First-principles data

Within r2SCAN, SnSi3 [C2/m] is found to have a DOS within ~0.4 eV of EF of 0.160 states/eV per atom. Within PBEsol, L12 Fe3Pd [Pm-3m] is found to have a cell parameter a of 3.669 angstrom, a crystallographic density Dx of 9.211 g/cm^3, an average nearest-neighbor distance of 2.594 angstrom and a separation of the closest pair of atoms of 2.594 angstrom. Experiment gives it a = 3.818 Å (diffraction). ferroelectric orthorhombic hafnium oxide(010) (film 10.1 angstroms in thickness) was studied in PBE, where its IP equals 7.04 eV. Within LDA, Al₆NiRu(11-20) [P-6m2] (film 4.2 angstroms in thickness) is found to have an electron work function of 4.49 eV. Within PBEsol, Al₃Cu [C2/m] is found to have a DOS within ~0.4 eV of EF of 0.345 states/eV per atom. GaInS₃ [R3c] was studied in MACE-MPA-0 (machine-learned potential), where its E_form equals -0.49 eV atom⁻¹. The point defect Ag(Al) in AlTaCSi [R3m] (with 25% silver) was studied in PBE, where its cell parameter a equals 3.093 angstrom, its unit-cell parameter c equals 19.91 angstrom, its mean distance between the dopant and its 3 nearest neighbours equals 2.371 angstrom and its volumetric strain based on volume per atom equals 3.158 %. Within PBEsol, WZ aluminum arsenide(11-20) (film 8.0 angstroms in thickness) is found to have an average nearest-neighbor distance of 2.429 angstrom, a height difference between the highest and lowest nuclei in the film of 6.461 angstrom and a separation of the closest pair of atoms of 2.410 angstrom. Al₃GaN₄(010) [Cm] (film 7.9 angstroms in thickness) was studied in AM05 (remark: doubtful: it includes the strain energy of another functional's geometry), where its γ_surf equals 2.30 J/m2. Within revPBE, the (10-10) surface of wurtzite CdS [P63mc] (3.6 Å film) is found to have an E_vac − E_CBM of 3.45 eV. In the lab, CdS (P63mc) shows an electron affinity of 4.5 eV (n-type). A thin film exposing the (0001) face of silver (t ≈ 7 Å, outermost Ag atoms replaced with In) was studied in PBEsol, where its average nearest-neighbor distance equals 2.852 angstrom, its thickness d from the bottommost to the topmost atom equals 5.149 angstrom and its nearest-neighbour distance from a substitution site to the rest of the slab equals 3.056 angstrom. Within PBEsol, strontium fluoride(001) [Pnma] (film 7.4 angstroms in thickness) is found to have an average nearest-neighbor distance of 2.386 angstrom, a height difference between the highest and lowest nuclei in the film of 6.112 angstrom and a separation of the closest pair of atoms of 2.363 angstrom. LiH₂N [Fddd] was studied in PBEsol, where its E_form equals -0.56 eV atom⁻¹. Experimentally, LiH2N (I-4) has a formation enthalpy of -186.3 kJ/mol (powder). WGeSi(010) [Cm] (film 9.2 angstroms in thickness) was studied in LDA, where its DOS within ~0.2 eV of EF equals 0.600 states/eV per atom. CrGeTe2 [P-3m1] was studied in PBE, where its E_form equals -0.01 eV atom⁻¹. The point defect v(Fe)⁰ (site 1 of 3) in Fe₃InO₆ [R3] (relative to the pure elements, supercell of 40 atoms) was studied in PBEsol, where its E_form equals 1.28 eV. Within PBE, Mg₂Li₃(110) [C2/m] (film 9.1 angstroms in thickness) is found to have an electron work function of 3.24 eV. Within HSE06@PBE, NbTaY₂O₈ [P-1] is found to have a theoretical electronic band gap of 4.27 eV. Ga substituting for Zn (site 1 of 2) in 4H-ZnS [P63mc] (1 in 16) was studied in LDA (remark: doubtful: the moment doesn't fit the electron count, so bands are partly filled on this k-mesh), where its theoretical largest eigenvalue gap in the neighborhood of the Fermi level equals 1.693 eV and its theoretical highest occupied to lowest unoccupied eigenvalue gap equals 0.000 eV. Experiment gives undoped ZnS (4H, P63mc) a band gap of 3.85 eV. Within LDA, AgKLi₂F₄ [I-4] (remark: doubtful: it includes the strain energy of another functional's geometry) is found to have an E_form of -2.48 eV atom⁻¹. Within LDA, GaMn₂Si(100) [Pmn2₁] (film 7.7 angstroms in thickness) is found to have an electron work function of 4.69 eV. RuZrSr₂O₆ [I4/m] was studied in PBEsol, where its DOS within ~0.4 eV of EF equals 0.294 states/eV per atom, its spin polarisation in the vicinity of the Fermi level equals -66.10 % and its largest atomic spin magnetic moment equals 1.388 Bohr magnetons. Ge₂STe(010) [Cm] (film 8.0 angstroms in thickness) was studied in PBEsol, where its γ_surf equals 0.30 J/m2. The (111) surface of W [Im-3m] (6.4 Å film) was studied in r2SCAN (remark: doubtful: it includes the strain energy of another functional's geometry), where its γ_surf equals 3.92 J/m2. As measured, W (Im-3m) has a mean surface energy of 3 J/m². MgHf(11-20) [P-6m2] (film 7.6 angstroms in thickness) was studied in PBE, where its γ_surf equals 1.32 J/m2. trirutile magnesium tantalate(001) (film 13.8 angstroms in thickness) was studied in PBE, where its E_vac − E_CBM equals 4.89 eV. Within r2SCAN, SnPb₂STe₂ [Cm] is found to have a mean bond length at the S site for 6-fold coordination of 3.111 angstrom. Within PBEsol, anticotunnite sodium sulfide(010) (film 6.5 angstroms in thickness) is found to have an E_vac − E_CBM of 2.34 eV. SnSi₄C₃Ge₂(11-20) [R3m] (film 5.3 angstroms in thickness) was studied in SevenNet-l3i5 (machine-learned potential), where its γ_surf equals 0.74 J/m2. A thin film exposing the (110) face of mercury telluride (t ≈ 12 Å, outermost Te atoms replaced with Se) was studied in HSE06@PBE, where its E_vac − E_CBM equals 4.72 eV. SnGeO₄(010) [Cmmm] (film 9.8 angstroms in thickness) was studied in PBEsol, where its average nearest-neighbor distance equals 1.938 angstrom, its height difference between the highest and lowest nuclei in the film equals 9.038 angstrom and its separation of the closest pair of atoms equals 1.859 angstrom. The (100) surface of CoNi2Al3 [Cmmm] (6.1 Å film) was studied in PET-OMat-S (machine-learned potential), where its γ_surf equals 1.63 J/m2.